{"formula": "skutterudite cobalt triphosphide", "xc": "PET-OMat (a learned potential that was trained on PBE), at its own relaxed structure and not DFT's", "mean atomic volume [Å³ per atom]": 14.4, "expt.": "volume = 14.33 Å³/atom (diffraction)"}
{"formula": "Sr2AlNbO6", "sg": "Fm-3m", "xc": "HSE", "mean atomic volume [Å³ per atom]": 11.7}
{"formula": "orthorhombic perovskite lanthanum scandate", "xc": "vdW-DF2", "mean atomic volume [Å³ per atom]": 14.2, "expt.": "volume = 13.31 Å³/atom (diffraction)"}
{"formula": "cubic Laves phase GdPt₂", "xc": "LDA", "mean atomic volume [Å³ per atom]": 18.0, "expt.": "volume = 18.54 Å³/atom (diffraction)"}